First-principles data

PBE+D3(BJ) predicts that a sheet of In2SeS in P63mc (3 layers) has a cleaving energy of 0.30 J m⁻². r2SCAN+D3(BJ) predicts that NaTaO$_3$ (sodium tantalate) in #148 has an atomic volume of 12.6 Å3/atom. Measurements on NaTaO3 (Pnma) find a volume of 11.74 Å³/atom (diffraction). r2SCAN gives the (0001) surface of hexagonal Na3P in P63/mmc (17.5 Å film) an E$_{vac}$ − E$_{VBM}$ of 2.69 eV. PBEsol predicts that LaSc$_7$ in #187 has an atomic volume of 24.9 Å3/atom. r2SCAN predicts that S substituting for P (site 3 of 4) in TaNbP2 in P1 (1 in 12) has a calculated energy of the lowest unoccupied state relative to the highest occupied state of 0.000 eV. PBE predicts that cristobalite-type germanium dioxide(001) in #92 (film 7.3 angstroms in thickness) has an electron affinity (EA) of 6.10 eV. PBEsol gives MnNi(10$\bar{1}$0) in #166 (film 6.3 angstroms in thickness) (remark: doubtful) a surface energy of 3.13 J m⁻². PBE predicts that CNNb$_2$ in #58 has an electronic density of states near the Fermi level (within about 0.4 eV) of 0.416 states/eV per atom and a mixing energy relative to NbN and NbC in the P63/mmc structure of -16.74 meV atom⁻¹. rev-vdW-DF2 gives an atomically thin sheet of Bi$_2$Se$_2$SnTe$_2$ in #160 (2L) (remark: doubtful) a workfunction of 4.25 eV. r2SCAN predicts that KLi$_3$O$_4$Pb in #2 has a static k value of 9.7. revPBE gives neutral interstitial Cu (Cu$_{i}$) in ordered In$_{0.4}$Ga$_{0.6}$As in #8 (30-atom cell, μ$_i$ = μ$_i$(pure element)) (remark: doubtful: it includes the strain energy of another functional's geometry) a defect formation enthalpy ΔH$_f$ of 1.34 eV. PBE+D3 gives N substituting for O (site 3 of 3) in Mg4ZnO5 in R-3m (1 in 20) (remark: doubtful: it includes the strain energy of another functional's geometry) a ΔE$_{sub}$ of 4.84 eV. PBE+D3(BJ) gives gamma-gallium selenide in #160 an atomic volume of 24.5 Å3/atom. In experiments on GaSe (P63/mmc), the volume is 24.13 Å³/atom (diffraction). r2SCAN+rVV10 predicts that an atomically thin sheet of HfS$_4$Sn$_3$Te$_4$ (remark: doubtful) has a workfunction of 5.48 eV. HSEsol gives an atomically thin sheet of BiSbTe$_3$ in #11 (2L) a calculated energy gap of 0.70 eV. r2SCAN predicts that a freestanding sheet of In<sub>2</sub>Ga<sub>2</sub>Te<sub>2</sub>SeS has an E$_{vac}$ − E$_{VBM}$ of 5.77 eV. PBEsol gives C$_2$VZr(110) in #123 (film 6.7 angstroms in thickness) a surface energy of 1.26 J m⁻². PBEsol gives tetragonal silicon disulfide(110) (film 5.7 angstroms in thickness) an electron affinity (EA) of 4.20 eV. PBEsol gives Al$_3$As$_2$Bi in #119 a G$_{Hill}$ of 32.03 GPa, a polycrystalline Young's modulus (Hill) of 81.69 GPa, an elastic constant C$_{11}$ of 111.5 GPa, an elastic constant C$_{12}$ of 25.37 GPa, an elastic constant C$_{13}$ of 45.68 GPa and an elastic constant C$_{33}$ of 88.39 GPa. MACE-MPA-0 (machine-learned potential) gives Al$_3$N$_2$P in #36 an atomic volume of 13.3 Å3/atom. PBEsol gives CoNiSi$_4$(101) in #123 (film 9.2 angstroms in thickness) a workfunction of 5.07 eV. MACE-MPA-0 (machine-learned potential) predicts that a Cu-on-Ni substitution (Cu$_{Ni}$) in B$_2$CNi$_2$Th in #139 (1 in every 10 substituted) has a ΔE$_{sub}$ of 0.58 eV. rev-vdW-DF2 predicts that the neutral Mo vacancy (V$_{Mo}$) (next to 3 S and 3 Te) in ordered MoS$_{0.5}$Te$_{1.5}$ in #156 (24-atom supercell) has a mean radial shift ⟨Δr⟩ of the defect's first neighbours (negative if inward) of -0.025 angstrom and a greatest distance moved by any host atom of 0.158 angstrom. PBEsol predicts that Ni substituting for Fe in bcc Fe in Im-3m (1 in 32) has a unit-cell edge length a of 2.789 angstrom, an average nearest-neighbor distance at the 8-coordinate dopant site of 2.427 angstrom and a relative change in mean atomic volume of 0.372 %.